Calculated properties

compound & symmetry & system & experiment & functional & remark & computed electronic band gap [eV] \\
\hline
Fe2AsI & - & sheet & - & PW91 & - & 0.0 \\
orthorhombic NbNiPt & Imm2 & cell parameters taken from VPtNi & - & RPBE & - & 0.0 \\
orthorhombic B4CoLu2Ru5 & Cmmm & +2% (010) biaxial strain, out-of-plane dimension fixed & - & PBE & - & 0.0 \\
Mn6IrPd & P-6m2 & - & - & PW91 & doubtful & 0.0 \\
cubic perovskite potassium tin iodide & - & - & - & LDA & - & 0.3 \\
hexagonal Ga2La3Mg3Tl & P-6 & - & - & r2SCAN & - & 0.0 \\
Y2O3 & R-3c & - & Y2O3 (Ia-3): band gap 5.6 eV (approximate value) & PBE0@PBE & - & 6.9 \\
trigonal AgAuSn2 & P3m1 & - & - & optB88-vdW & - & 0.0 \\
cubic CdLi2Pd & Fm-3m & - & - & LDA & - & 0.0 \\
beta-indium monoselenide & - & - & band gap 1.34 eV (as the energy of the lowest free exciton, at 17 K, by optical absorption, on a single crystal) & GW (G0W0@PBEsol) & - & 0.9 \\
tetragonal barium titanate & I4/m & - & BaTiO3 (phase not stated): band gap 3.41 eV (polycrystal, thermal gap extrapolated to 0 K from high-temperature redox enthalpies, high-temperature equilibrium conductivity) & GLLB-SC & - & 4.8 \\
Ba3Ti2SnO9 & Cmmm & -3% biaxial strain in the (001) plane, other dimensions held & - & r2SCAN & - & 2.8 \\